Relaxed structures from a DFT study of interstitial K in Si2CN4 (Aea2)

They can include metastable forms and reference structures, such as a clean host or a free molecule. Learned potentials proposed many of the starting structures, and made any amorphous part.

A periodic cell (C12KN48Si24, charge +1), relaxed in r2SCAN with forces of up to 0.14 eV/Å left:
85
Lattice="10.9346 0 0 5.4673 -6.963 -7.2743 5.4673 6.963 -7.2743" pbc="T T T"
C 10.826 -0.001 -14.326
K 13.64 -0.05 -14.316
C 16.489 -0.006 -14.325
N 19.295 -1.205 -11.869
C 19.125 -0.014 -11.9
N 18.953 1.178 -11.875
N 13.823 -1.207 -11.701
C 13.668 -0.009 -11.654
N 13.51 1.185 -11.737
Si 13.141 -4.157 -9.697
Si 7.668 -4.129 -9.728
Si 10.402 -2.822 -9.704
Si 15.877 -2.827 -9.699
Si 11.452 2.81 -9.699
Si 16.93 2.806 -9.702
Si 8.728 4.112 -9.734
Si 14.187 4.139 -9.698
C 10.902 0 -9.456
C 16.432 -0.016 -9.455
N 10.754 -1.196 -9.429
N 16.279 -1.212 -9.432
N 11.051 1.196 -9.425
N 16.584 1.18 -9.419
N 11.621 -3.794 -8.959
N 17.093 -3.812 -8.956
N 8.885 -3.19 -8.952
N 14.358 -3.175 -8.955
N 12.97 3.16 -8.956
N 10.236 3.797 -8.957
N 15.706 3.775 -8.958
N 7.511 3.181 -8.946
Si 5.983 -4.145 -7.281
Si 11.47 -4.125 -7.283
Si 8.72 -2.83 -7.274
Si 14.201 -2.819 -7.28
Si 7.675 2.816 -7.269
Si 13.126 2.802 -7.28
Si 10.407 4.133 -7.28
Si 15.857 4.113 -7.283
N 5.575 -5.775 -7.021
N 11.108 -5.768 -7.005
N 8.298 -1.213 -6.991
N 13.822 -1.203 -7.001
C 8.199 -0.008 -7.026
C 13.66 -0.009 -7.037
N 8.097 1.197 -6.999
N 13.495 1.184 -7.008
N 5.286 5.759 -7.018
N 10.8 5.769 -7.034
N 7.529 -3.873 -6.525
N 12.983 -3.795 -6.536
N 10.242 -3.174 -6.528
N 15.728 -3.161 -6.537
N 6.153 3.166 -6.528
N 11.602 3.155 -6.535
N 14.345 3.775 -6.538
N 8.863 3.863 -6.521
Si 13.134 -4.162 -4.864
Si 4.935 -2.83 -4.856
Si 5.984 2.801 -4.851
Si 11.46 2.809 -4.856
Si 14.194 4.138 -4.865
Si 7.67 -4.145 -4.818
Si 10.409 -2.821 -4.849
Si 8.725 4.126 -4.81
N 5.299 -1.211 -4.566
N 10.786 -1.201 -4.586
C 5.453 -0.016 -4.616
C 10.936 -0.005 -4.615
N 5.599 1.18 -4.598
N 11.089 1.19 -4.576
N 6.15 -3.799 -4.103
N 11.621 -3.804 -4.106
N 3.428 -3.218 -4.119
N 8.886 -3.165 -4.104
N 7.506 3.142 -4.105
N 12.97 3.185 -4.118
N 4.774 3.785 -4.107
N 10.25 3.782 -4.103
C 2.734 -0.005 -2.426
N 2.866 -1.2 -2.322
N 2.598 1.187 -2.283
C 8.197 -0.009 -2.177
N 8.35 -1.205 -2.14
N 8.043 1.186 -2.141

A periodic cell (C12KN48Si24, charge -1), relaxed in r2SCAN with forces of up to 0.23 eV/Å left:
85
Lattice="10.9346 0 0 5.4673 -6.963 -7.2743 5.4673 6.963 -7.2743" pbc="T T T"
C 10.838 -0.046 -14.286
C 16.449 -0.019 -14.301
N 19.37 -1.192 -11.864
C 19.05 -0.036 -11.918
N 18.706 1.115 -11.926
N 13.733 -1.255 -11.757
C 13.599 -0.053 -11.755
N 13.462 1.148 -11.806
Si 7.796 -4.276 -9.755
Si 8.752 4.229 -9.763
Si 13.119 -4.198 -9.674
Si 15.915 -2.892 -9.676
Si 10.387 -2.817 -9.692
Si 11.435 2.826 -9.694
Si 16.958 2.809 -9.678
Si 14.191 4.102 -9.669
C 16.485 -0.052 -9.453
N 11.083 1.189 -9.471
N 10.742 -1.193 -9.356
N 16.293 -1.247 -9.426
C 10.909 -0.002 -9.444
N 16.678 1.142 -9.435
N 17.136 -3.912 -8.961
N 11.618 -3.771 -8.929
N 8.874 -3.167 -8.929
N 14.375 -3.236 -8.943
N 12.957 3.154 -8.931
N 7.503 3.278 -8.924
N 15.695 3.709 -8.918
N 10.224 3.761 -8.917
Si 5.97 -4.169 -7.268
Si 11.45 -4.133 -7.267
Si 8.696 -2.832 -7.266
Si 14.204 -2.844 -7.269
Si 7.651 2.808 -7.268
Si 13.116 2.792 -7.255
Si 10.383 4.109 -7.257
Si 15.871 4.051 -7.235
N 13.768 -1.226 -7.055
N 8.147 1.19 -7.088
N 5.529 -5.807 -6.969
N 11.039 -5.776 -7.016
C 8.196 -0.016 -7.038
C 13.641 -0.028 -7.048
N 13.494 1.168 -7.003
N 5.34 5.708 -7.008
N 10.803 5.748 -6.98
N 8.267 -1.221 -6.949
N 7.517 -3.888 -6.52
N 12.969 -3.807 -6.523
N 10.221 -3.186 -6.508
N 15.725 -3.155 -6.516
N 6.126 3.058 -6.477
N 11.593 3.14 -6.512
N 8.845 3.821 -6.495
N 14.335 3.765 -6.513
Si 7.633 -4.158 -4.814
Si 13.094 -4.184 -4.846
Si 10.374 -2.823 -4.83
Si 4.897 -2.733 -4.801
Si 5.891 2.611 -4.76
Si 11.467 2.814 -4.827
Si 8.677 4.067 -4.792
Si 14.216 4.136 -4.832
N 10.693 -1.186 -4.59
C 10.921 -0.003 -4.587
N 11.133 1.182 -4.533
N 5.114 -1.159 -4.436
N 5.342 1.146 -4.329
N 6.14 -3.761 -4.089
N 11.594 -3.773 -4.081
N 3.419 -3.349 -4.1
N 8.872 -3.216 -4.075
N 7.486 3.048 -4.084
N 12.954 3.232 -4.105
N 4.804 3.846 -4.1
N 10.222 3.755 -4.083
C 4.76 0.02 -3.99
C 3.516 0.049 -2.905
N 3.043 1.214 -2.506
N 3.052 -1.092 -2.409
N 8.394 -1.229 -2.122
C 8.18 -0.043 -2.126
N 7.982 1.144 -2.042
K 2.69 0.008 -0.073

A periodic cell (C12KN48Si24, charge -3), relaxed in r2SCAN with forces of up to 0.29 eV/Å left:
85
Lattice="10.9346 0 0 5.4673 -6.963 -7.2743 5.4673 6.963 -7.2743" pbc="T T T"
C 10.75 -0.031 -14.247
C 15.797 0.03 -13.56
C 14.529 0.051 -12.412
N 14.027 1.234 -12.15
N 14.014 -1.093 -12.001
N 19.318 -1.217 -11.918
C 19.037 -0.05 -11.879
N 18.754 1.113 -11.774
Si 7.787 -4.288 -9.757
Si 8.782 4.223 -9.778
Si 13.097 -4.16 -9.679
Si 10.396 -2.868 -9.65
Si 15.89 -2.898 -9.665
Si 11.439 2.81 -9.696
Si 16.944 2.822 -9.68
Si 14.17 4.123 -9.668
N 16.317 -1.252 -9.403
N 10.791 -1.232 -9.352
C 10.927 -0.033 -9.422
C 16.469 -0.049 -9.443
N 11.055 1.168 -9.419
N 16.639 1.151 -9.426
N 17.114 -3.937 -8.958
N 11.583 -3.875 -8.876
N 8.858 -3.176 -8.923
N 14.348 -3.215 -8.909
N 12.962 3.137 -8.928
N 7.497 3.297 -8.936
N 15.684 3.728 -8.912
N 10.249 3.798 -8.916
Si 5.961 -4.159 -7.255
Si 8.694 -2.841 -7.252
Si 7.638 2.802 -7.278
Si 13.078 2.794 -7.25
Si 11.359 -4.312 -7.168
Si 14.161 -2.876 -7.228
N 8.022 1.155 -7.186
Si 15.843 4.046 -7.228
Si 10.352 4.24 -7.218
C 8.127 -0.039 -7.081
N 13.721 -1.25 -6.968
N 8.24 -1.234 -6.95
C 13.572 -0.053 -7.01
N 13.4 1.143 -7.008
N 16.174 5.722 -6.984
N 5.466 -5.797 -6.945
N 10.592 5.827 -6.83
N 10.853 -5.788 -6.662
N 7.487 -3.857 -6.535
N 12.95 -3.885 -6.506
N 15.71 -3.156 -6.508
N 10.231 -3.102 -6.512
N 6.113 3.077 -6.479
N 11.588 3.213 -6.512
N 8.84 3.708 -6.504
N 14.331 3.712 -6.495
Si 7.779 -4.287 -4.853
Si 13.095 -4.205 -4.826
Si 4.959 -2.784 -4.791
Si 10.368 -2.808 -4.826
Si 5.918 2.651 -4.75
Si 11.435 2.844 -4.843
Si 14.194 4.11 -4.822
Si 8.71 4.219 -4.844
N 11.129 1.186 -4.661
C 10.931 0.001 -4.602
N 10.728 -1.183 -4.492
N 5.198 -1.192 -4.44
N 5.452 1.126 -4.374
N 6.199 -3.868 -4.111
N 11.6 -3.757 -4.072
N 3.45 -3.371 -4.107
N 8.86 -3.146 -4.065
N 7.463 3.213 -4.066
N 12.928 3.222 -4.097
N 4.768 3.817 -4.071
C 4.849 0.004 -4.022
N 10.202 3.72 -4.049
C 3.557 0.047 -2.97
N 3.077 1.22 -2.587
N 3.059 -1.098 -2.525
C 8.196 -0.024 -2.154
N 8.068 1.171 -2.201
N 8.369 -1.216 -2.041
K 2.451 -0.093 -0.271

A periodic cell (C12KN48Si24, atomic moments summing to 0.5 μB), relaxed in r2SCAN:
85
Lattice="10.9346 0 0 5.4673 -6.963 -7.2743 5.4673 6.963 -7.2743" pbc="T T T"
K 13.656 -0.02 -14.405
C 10.824 0.001 -14.308
C 16.499 -0.016 -14.307
N 19.323 -1.199 -11.864
C 19.129 -0.011 -11.895
N 18.933 1.178 -11.872
N 13.508 1.186 -11.751
N 13.821 -1.206 -11.739
C 13.665 -0.01 -11.699
Si 7.682 -4.221 -9.72
Si 13.136 -4.154 -9.693
Si 10.386 -2.833 -9.699
Si 15.884 -2.828 -9.695
Si 11.443 2.81 -9.694
Si 16.943 2.816 -9.698
Si 14.192 4.137 -9.692
Si 8.713 4.205 -9.723
C 10.922 -0.012 -9.459
C 16.409 -0.005 -9.458
N 10.773 -1.208 -9.436
N 16.25 -1.2 -9.433
N 11.079 1.183 -9.424
N 16.559 1.191 -9.427
N 11.616 -3.795 -8.952
N 17.095 -3.802 -8.954
N 8.872 -3.187 -8.955
N 14.356 -3.181 -8.955
N 7.521 3.176 -8.956
N 12.97 3.164 -8.954
N 10.233 3.785 -8.953
N 15.711 3.776 -8.953
Si 5.982 -4.149 -7.287
Si 11.468 -4.136 -7.276
Si 8.714 -2.834 -7.283
Si 14.2 -2.82 -7.278
Si 7.679 2.818 -7.285
Si 13.128 2.804 -7.278
Si 10.409 4.132 -7.286
Si 15.859 4.119 -7.277
N 5.54 -5.77 -6.999
N 11.102 -5.774 -6.989
N 8.294 -1.213 -6.993
N 13.823 -1.202 -7.009
C 8.196 -0.008 -7.029
C 13.663 -0.009 -7.037
N 8.096 1.196 -7.004
N 13.501 1.185 -7.014
N 5.291 5.759 -7
N 10.845 5.755 -7.007
N 7.52 -3.862 -6.522
N 12.982 -3.793 -6.531
N 10.235 -3.185 -6.528
N 15.721 -3.168 -6.534
N 6.159 3.171 -6.527
N 11.607 3.153 -6.535
N 8.872 3.844 -6.52
N 14.346 3.776 -6.53
Si 13.133 -4.15 -4.851
Si 4.929 -2.827 -4.852
Si 10.397 -2.817 -4.85
Si 5.994 2.799 -4.85
Si 11.464 2.807 -4.853
Si 7.659 -4.145 -4.822
Si 8.736 4.127 -4.819
Si 14.193 4.13 -4.849
N 5.348 -1.216 -4.586
N 10.753 -1.194 -4.596
C 5.478 -0.019 -4.616
C 10.913 0 -4.615
N 5.637 1.176 -4.597
N 11.045 1.197 -4.584
N 6.141 -3.806 -4.1
N 11.614 -3.789 -4.104
N 3.423 -3.199 -4.118
N 8.879 -3.174 -4.098
N 7.514 3.155 -4.099
N 12.97 3.177 -4.117
N 4.779 3.771 -4.104
N 10.254 3.787 -4.1
C 2.736 -0.005 -2.691
N 2.885 -1.168 -2.156
C 8.197 -0.009 -2.178
N 8.357 -1.203 -2.14
N 2.574 1.152 -2.147
N 8.036 1.185 -2.144

A periodic cell (C12KN48Si24, charge -1), relaxed in r2SCAN with forces of up to 0.21 eV/Å left:
85
Lattice="10.9346 0 0 5.4673 -6.963 -7.2743 5.4673 6.963 -7.2743" pbc="T T T"
C 16.298 0.009 -14.436
C 10.955 -0.057 -14.321
N 13.68 -1.265 -12.039
C 13.549 -0.068 -11.963
N 19.366 -1.202 -11.887
C 19.231 -0.004 -11.941
N 19.001 1.182 -11.944
N 13.533 1.137 -11.83
K 16.337 -0.008 -11.648
Si 7.662 -4.18 -9.711
Si 13.192 -4.145 -9.667
Si 10.4 -2.876 -9.709
Si 16.967 2.72 -9.656
Si 11.489 2.765 -9.698
Si 8.758 4.125 -9.707
Si 14.221 4.111 -9.693
Si 15.963 -2.685 -9.611
N 10.726 -1.233 -9.462
C 10.938 -0.048 -9.458
N 11.163 1.136 -9.413
N 16.727 1.124 -9.309
N 16.447 -1.16 -9.244
N 17.075 -3.887 -8.969
N 11.651 -3.792 -8.959
N 8.921 -3.289 -8.969
N 7.52 3.256 -8.958
N 10.268 3.727 -8.967
N 15.724 3.728 -8.954
N 14.38 -3.115 -8.948
N 12.993 3.154 -8.945
C 17.058 -0.059 -8.828
C 7.361 -0.125 -7.76
N 7.773 -1.33 -7.46
Si 6.003 -4.198 -7.286
Si 11.411 -4.092 -7.289
Si 14.209 -2.818 -7.267
Si 8.59 -2.729 -7.343
N 7.868 0.993 -7.282
Si 7.662 2.626 -7.338
Si 13.144 2.814 -7.265
Si 10.374 4.082 -7.295
Si 15.913 4.075 -7.281
N 11.019 -5.759 -7.062
N 10.637 5.777 -7.086
N 5.625 -5.824 -6.975
C 13.675 -0.006 -6.993
N 13.455 1.179 -6.984
N 5.344 5.71 -7.049
N 13.879 -1.193 -6.925
N 10.193 -3.092 -6.556
N 7.522 -3.871 -6.53
N 12.945 -3.772 -6.535
N 15.71 -3.239 -6.526
N 6.179 3.121 -6.514
N 11.644 3.224 -6.513
N 8.911 3.613 -6.521
N 14.381 3.759 -6.53
Si 7.68 -4.183 -4.864
Si 13.133 -4.133 -4.864
Si 4.96 -2.874 -4.862
Si 10.393 -2.81 -4.86
Si 6.027 2.756 -4.853
Si 8.722 4.061 -4.87
Si 14.231 4.104 -4.858
Si 11.445 2.861 -4.834
N 5.388 -1.262 -4.603
C 5.519 -0.064 -4.614
C 10.892 0.028 -4.607
N 11.007 1.232 -4.6
N 10.785 -1.178 -4.545
N 5.636 1.135 -4.547
N 6.16 -3.863 -4.104
N 11.596 -3.86 -4.118
N 3.43 -3.189 -4.114
N 8.882 -3.195 -4.103
N 7.54 3.102 -4.078
N 12.98 3.181 -4.109
N 4.806 3.741 -4.114
N 10.272 3.91 -4.084
C 2.796 -0.025 -2.257
N 2.507 1.139 -2.267
N 3.104 -1.186 -2.192
N 8.398 -1.208 -2.16
C 8.256 -0.008 -2.153
N 8.11 1.19 -2.077

A periodic cell (C12KN48Si24, charge -1), relaxed in r2SCAN with forces of up to 0.21 eV/Å left:
85
Lattice="10.9346 0 0 5.4673 -6.963 -7.2743 5.4673 6.963 -7.2743" pbc="T T T"
C 10.909 -0.008 -14.322
C 16.412 0.019 -14.329
C 19.084 -0.037 -12.054
N 18.934 1.159 -11.969
N 19.265 -1.224 -11.944
N 13.331 1.132 -11.694
N 13.549 -1.176 -11.52
C 12.979 -0.033 -11.212
C 11.732 -0.046 -10.139
N 11.181 -1.193 -9.802
Si 13.127 -4.184 -9.682
Si 7.735 -4.085 -9.659
Si 15.862 -2.823 -9.66
Si 10.539 -2.69 -9.739
N 11.27 1.103 -9.665
Si 11.506 2.742 -9.736
Si 16.96 2.815 -9.66
Si 8.761 4.137 -9.667
Si 14.202 4.099 -9.683
C 16.426 -0.015 -9.395
K 8.826 0.234 -9.427
N 16.75 1.151 -9.414
N 16.18 -1.189 -9.296
N 11.615 -3.802 -8.932
N 17.127 -3.767 -8.924
N 14.369 -3.249 -8.92
N 8.927 -3.006 -8.942
N 7.536 3.181 -8.891
N 12.976 3.193 -8.905
N 10.243 3.694 -8.909
N 15.72 3.738 -8.92
Si 11.445 -4.131 -7.265
Si 14.197 -2.846 -7.268
Si 13.098 2.797 -7.252
Si 6.023 -4.149 -7.248
Si 8.736 -2.792 -7.221
Si 7.694 2.904 -7.18
Si 15.854 4.123 -7.25
Si 10.401 4.155 -7.247
N 10.874 5.781 -7.129
N 5.619 -5.779 -7.036
N 13.814 -1.219 -7.043
C 13.619 -0.03 -7.045
N 13.429 1.16 -6.981
N 16.172 5.766 -7.018
N 11.041 -5.744 -6.94
N 8.095 1.256 -6.862
N 8.314 -1.155 -6.847
C 8.186 0.049 -6.808
N 7.545 -3.826 -6.506
N 12.966 -3.785 -6.511
N 15.715 -3.188 -6.512
N 10.264 -3.125 -6.499
N 6.151 3.193 -6.492
N 11.598 3.177 -6.473
N 14.347 3.732 -6.512
N 8.869 3.929 -6.458
Si 13.129 -4.143 -4.85
Si 7.662 -4.248 -4.789
Si 4.921 -2.812 -4.837
Si 10.403 -2.824 -4.809
Si 6.004 2.809 -4.819
Si 11.408 2.856 -4.794
Si 14.194 4.083 -4.846
Si 8.631 4.333 -4.729
N 5.055 -1.15 -4.615
C 5.364 0.012 -4.638
N 5.647 1.178 -4.612
N 10.769 -1.183 -4.531
C 10.892 0.02 -4.546
N 11.009 1.222 -4.503
N 11.64 -3.789 -4.063
N 6.182 -3.639 -4.084
N 3.42 -3.232 -4.066
N 8.909 -3.228 -4.075
N 7.529 3.088 -4.088
N 12.957 3.177 -4.066
N 4.747 3.729 -4.09
N 10.224 3.881 -4.066
N 2.949 -1.167 -2.166
N 8.449 -1.215 -2.183
C 2.823 0.038 -2.165
C 8.203 -0.036 -2.163
N 7.962 1.143 -2.079
N 2.699 1.243 -2.117

A periodic cell (C12KN48Si24, charge -2, atomic moments summing to 0.5 μB), relaxed in r2SCAN with forces of up to 0.23 eV/Å left:
85
Lattice="10.9346 0 0 5.4673 -6.963 -7.2743 5.4673 6.963 -7.2743" pbc="T T T"
C 10.963 -0.014 -14.311
C 16.33 0.035 -14.321
N 19.366 -1.138 -11.915
C 13.595 -0.002 -11.869
C 19.05 0.02 -11.937
N 13.495 1.205 -11.868
N 18.716 1.173 -11.918
N 13.694 -1.207 -11.807
Si 7.788 -4.247 -9.776
Si 8.721 4.294 -9.765
Si 13.112 -4.139 -9.673
Si 10.378 -2.794 -9.717
Si 15.91 -2.84 -9.688
Si 11.412 2.853 -9.714
Si 16.949 2.857 -9.7
Si 14.178 4.121 -9.663
C 10.911 0.019 -9.484
C 16.46 -0.002 -9.479
N 11.057 1.215 -9.517
N 16.62 1.194 -9.51
N 10.803 -1.179 -9.409
N 16.28 -1.2 -9.416
N 17.123 -3.873 -8.985
N 14.364 -3.179 -8.955
N 8.88 -3.15 -8.964
N 7.486 3.316 -8.95
N 11.606 -3.752 -8.944
N 12.94 3.173 -8.945
N 15.682 3.747 -8.933
N 10.209 3.801 -8.945
C 8.259 0.046 -7.55
Si 6.009 -4.141 -7.285
Si 11.423 -4.106 -7.275
Si 14.201 -2.812 -7.276
Si 8.701 -2.719 -7.312
Si 7.644 2.787 -7.292
Si 13.091 2.839 -7.261
Si 15.878 4.109 -7.251
Si 10.331 4.17 -7.28
N 5.33 5.753 -7.051
N 5.645 -5.778 -6.96
N 11.028 -5.733 -7.029
N 13.789 -1.183 -7.04
N 8.391 -1.123 -7.016
C 13.62 0.01 -7.042
N 8.053 1.2 -7.018
N 13.432 1.201 -7
N 10.714 5.802 -6.994
N 7.513 -3.753 -6.528
N 12.957 -3.77 -6.542
N 10.22 -3.135 -6.522
N 15.718 -3.148 -6.531
N 6.108 3.104 -6.492
N 11.572 3.216 -6.533
N 8.829 3.816 -6.51
N 14.329 3.803 -6.537
Si 7.637 -4.118 -4.857
Si 13.079 -4.133 -4.862
Si 10.361 -2.769 -4.857
Si 11.44 2.893 -4.851
Si 14.195 4.183 -4.858
Si 4.881 -2.718 -4.82
Si 5.875 2.673 -4.79
Si 8.649 4.125 -4.835
K 7.689 -0.177 -4.74
N 10.654 -1.122 -4.564
C 10.91 0.058 -4.601
N 11.099 1.247 -4.579
N 5.143 -1.124 -4.481
N 5.382 1.171 -4.351
N 6.138 -3.723 -4.107
N 11.578 -3.714 -4.104
N 3.4 -3.288 -4.117
N 8.847 -3.132 -4.085
N 7.479 3.076 -4.088
N 12.924 3.302 -4.124
N 10.192 3.815 -4.095
N 4.781 3.878 -4.127
C 4.762 0.05 -4.013
C 3.512 0.088 -2.94
N 3.058 1.277 -2.644
N 3.047 -1.038 -2.438
N 8.358 -1.201 -2.054
C 8.203 -0.003 -2.016
N 8.031 1.191 -2.029

A periodic cell (C12KN48Si24, charge -3), relaxed in r2SCAN with forces of up to 0.29 eV/Å left:
85
Lattice="10.9346 0 0 5.4673 -6.963 -7.2743 5.4673 6.963 -7.2743" pbc="T T T"
C 10.911 -0.019 -14.069
N 19.218 -1.201 -11.935
C 18.976 -0.024 -11.932
N 18.722 1.149 -11.863
N 13.762 -1.159 -11.767
C 13.644 0.047 -11.836
N 13.518 1.251 -11.84
Si 7.755 -4.28 -9.758
Si 8.735 4.201 -9.762
Si 13.099 -4.222 -9.662
Si 15.888 -2.869 -9.672
Si 10.351 -2.774 -9.709
Si 11.449 2.854 -9.723
Si 16.893 2.863 -9.66
N 11.192 1.185 -9.604
Si 14.107 4.333 -9.6
C 10.867 0.033 -9.518
N 16.322 -1.219 -9.417
N 10.535 -1.118 -9.384
C 16.417 -0.009 -9.439
N 16.514 1.201 -9.411
N 17.093 -3.933 -8.952
N 11.614 -3.629 -8.963
N 8.841 -3.183 -8.953
N 12.972 3.149 -8.965
N 10.172 3.675 -8.954
N 14.36 -3.196 -8.95
N 7.469 3.269 -8.929
N 15.694 3.872 -8.911
N 11.333 5.685 -7.531
Si 11.477 -4.287 -7.363
Si 10.49 4.296 -7.364
N 11.286 -5.921 -7.31
Si 8.733 -2.845 -7.284
Si 14.175 -2.831 -7.278
Si 13.081 2.83 -7.286
Si 7.69 2.872 -7.258
Si 5.977 -4.134 -7.229
Si 15.863 4.093 -7.2
N 13.784 -1.192 -7.076
C 8.285 0.022 -7.06
C 13.604 -0.002 -7.061
N 8.159 1.227 -7.085
N 8.438 -1.178 -7
N 13.401 1.185 -7
N 5.604 -5.781 -6.842
N 5.32 5.74 -6.823
N 7.49 -3.754 -6.503
N 12.947 -3.77 -6.521
N 10.211 -3.336 -6.531
N 15.704 -3.125 -6.518
N 6.133 3.079 -6.48
N 11.574 3.187 -6.536
N 14.333 3.736 -6.511
N 8.892 3.914 -6.533
Si 13.066 -4.158 -4.86
Si 10.357 -2.844 -4.893
N 10.812 -1.187 -4.861
C 10.896 0.018 -4.854
Si 11.417 2.867 -4.88
Si 7.656 -4.058 -4.807
Si 4.869 -2.682 -4.806
Si 14.164 4.14 -4.848
Si 8.668 4.154 -4.832
N 11.015 1.208 -4.671
Si 5.89 2.658 -4.747
N 5.063 -1.086 -4.476
N 5.265 1.227 -4.253
N 6.14 -3.682 -4.106
N 11.569 -3.736 -4.067
N 3.396 -3.324 -4.121
N 8.858 -3.057 -4.054
N 7.483 3.11 -4.096
N 12.91 3.22 -4.113
N 10.204 3.799 -4.084
N 4.765 3.901 -4.123
C 4.71 0.068 -3.959
C 3.441 0.031 -2.871
N 2.859 1.16 -2.526
N 2.988 -1.127 -2.411
K 11.285 -0.193 -2.185
N 7.97 1.18 -1.993
N 8.296 -1.094 -1.896
C 7.611 -0.002 -1.563
C 6.313 -0.078 -0.529

A periodic cell (C12KN48Si24, charge -3), relaxed in r2SCAN with forces of up to 0.21 eV/Å left:
85
Lattice="10.9346 0 0 5.4673 -6.963 -7.2743 5.4673 6.963 -7.2743" pbc="T T T"
C 10.884 0.044 -14.304
C 15.758 -0.007 -13.731
C 14.496 0.06 -12.686
N 14.044 1.253 -12.432
N 14.004 -1.038 -12.158
N 19.324 -1.208 -11.805
C 19.154 -0.011 -11.746
N 18.979 1.184 -11.71
N 11.637 2.972 -11.414
Si 13.057 -4.265 -9.768
Si 14.018 4.23 -9.769
Si 7.609 -4.129 -9.672
Si 10.404 -2.914 -9.676
Si 15.756 -2.825 -9.696
Si 11.452 2.755 -9.71
Si 16.831 2.881 -9.697
Si 8.733 4.145 -9.685
N 10.796 -1.266 -9.501
C 10.939 -0.07 -9.452
C 16.237 0.039 -9.463
N 16.434 1.234 -9.451
N 16.045 -1.156 -9.416
N 11.066 1.128 -9.338
N 7.436 3.222 -8.965
N 15.613 3.888 -8.967
N 11.572 -3.885 -8.887
N 17.038 -3.716 -8.937
N 14.296 -3.314 -8.905
N 8.854 -3.184 -8.945
N 12.959 3.106 -8.931
N 10.232 3.744 -8.933
Si 5.949 -4.059 -7.252
Si 8.724 -2.816 -7.265
Si 7.582 2.82 -7.291
Si 13.09 2.78 -7.26
Si 15.803 4.159 -7.275
K 13.235 6.753 -7.324
Si 11.363 -4.327 -7.198
Si 14.124 -2.893 -7.24
N 7.84 1.157 -7.155
Si 10.349 4.187 -7.235
C 8.13 -0.006 -7.11
N 5.579 -5.724 -7.039
N 13.647 -1.258 -7.047
N 8.426 -1.17 -7.04
C 13.584 -0.052 -7.019
N 16.109 5.819 -6.974
N 13.497 1.155 -6.945
N 10.681 5.777 -6.906
N 10.934 -5.864 -6.801
N 12.956 -3.93 -6.487
N 7.445 -3.691 -6.535
N 10.251 -3.133 -6.54
N 15.67 -3.121 -6.479
N 6.072 3.18 -6.525
N 11.587 3.169 -6.513
N 8.849 3.659 -6.534
N 14.278 3.817 -6.509
Si 7.758 -4.314 -4.92
Si 10.35 -2.839 -4.852
Si 8.706 4.285 -4.907
Si 13.149 -4.13 -4.792
Si 5.063 -2.723 -4.769
Si 6.022 2.708 -4.817
Si 11.406 2.827 -4.837
Si 14.19 4.09 -4.804
C 10.873 -0.006 -4.594
N 11.07 1.185 -4.585
N 10.691 -1.196 -4.549
N 5.814 1.095 -4.52
N 5.583 -1.22 -4.372
N 11.618 -3.741 -4.091
N 3.457 -3.152 -4.087
N 8.873 -3.25 -4.105
N 12.928 3.178 -4.078
N 7.464 3.379 -4.094
N 4.74 3.663 -4.074
N 10.197 3.778 -4.089
C 6.159 -0.078 -4.041
C 7.387 -0.091 -2.939
N 7.833 -1.256 -2.508
N 7.86 1.044 -2.451
C 2.699 0.007 -2.16
N 2.9 -1.18 -2.122
N 2.465 1.192 -2.138

A periodic cell (C12KN48Si24, charge -1), relaxed in r2SCAN with forces of up to 0.22 eV/Å left:
85
Lattice="10.9346 0 0 5.4673 -6.963 -7.2743 5.4673 6.963 -7.2743" pbc="T T T"
C 10.962 0.004 -14.336
C 16.396 -0.022 -14.345
C 13.724 0.036 -12.069
N 13.886 -1.158 -11.979
N 13.53 1.221 -11.965
N 19.478 -1.14 -11.713
N 19.255 1.168 -11.537
C 8.895 0.027 -11.232
C 10.143 0.038 -10.161
Si 10.368 -2.75 -9.753
N 10.696 1.185 -9.825
Si 11.332 2.684 -9.758
Si 7.671 -4.108 -9.701
Si 13.114 -4.143 -9.684
Si 15.848 -2.821 -9.677
N 10.606 -1.112 -9.687
Si 16.942 2.817 -9.675
Si 14.136 4.079 -9.675
Si 8.744 4.175 -9.698
N 16.066 -1.158 -9.432
K 13.05 -0.24 -9.445
C 16.383 0.009 -9.409
N 16.62 1.185 -9.306
N 12.942 3.001 -8.958
N 11.631 -3.702 -8.926
N 17.087 -3.746 -8.939
N 8.897 -3.2 -8.924
N 14.337 -3.185 -8.907
N 7.501 3.243 -8.935
N 10.255 3.791 -8.947
N 15.678 3.762 -8.939
Si 11.471 -4.158 -7.262
Si 6.019 -4.128 -7.268
Si 8.773 -2.802 -7.271
Si 7.678 2.841 -7.283
Si 10.428 4.127 -7.281
Si 15.851 4.143 -7.263
Si 14.178 -2.912 -7.197
Si 13.135 2.784 -7.237
N 10.991 -5.781 -7.128
C 8.254 0.024 -7.065
N 8.069 1.214 -7.066
N 5.314 5.776 -7.054
N 5.699 -5.77 -7.028
N 8.431 -1.167 -6.997
N 10.838 5.74 -6.971
N 13.767 -1.266 -6.875
N 13.552 1.145 -6.868
C 13.679 -0.059 -6.825
N 13.004 -3.938 -6.474
N 7.525 -3.737 -6.529
N 10.275 -3.175 -6.491
N 15.722 -3.197 -6.51
N 11.607 3.12 -6.515
N 6.159 3.181 -6.527
N 8.907 3.784 -6.526
N 14.329 3.816 -6.522
Si 7.676 -4.084 -4.863
Si 6.021 2.803 -4.853
Si 8.747 4.142 -4.865
Si 10.462 -2.863 -4.809
Si 4.929 -2.813 -4.837
Si 11.47 2.816 -4.825
Si 14.211 4.239 -4.806
Si 13.239 -4.341 -4.745
C 5.575 -0.017 -4.656
N 5.267 -1.177 -4.639
C 10.979 -0.027 -4.561
N 5.905 1.139 -4.626
N 10.86 -1.23 -4.518
N 11.101 1.176 -4.544
N 11.646 -3.888 -4.081
N 6.189 -3.726 -4.107
N 8.914 -3.182 -4.081
N 3.406 -3.095 -4.104
N 7.519 3.233 -4.081
N 12.964 3.221 -4.092
N 4.756 3.627 -4.101
N 10.236 3.784 -4.081
C 2.737 0.027 -2.18
C 8.117 -0.044 -2.182
N 2.494 1.206 -2.206
N 7.993 1.162 -2.186
N 2.975 -1.152 -2.092
N 8.237 -1.249 -2.132
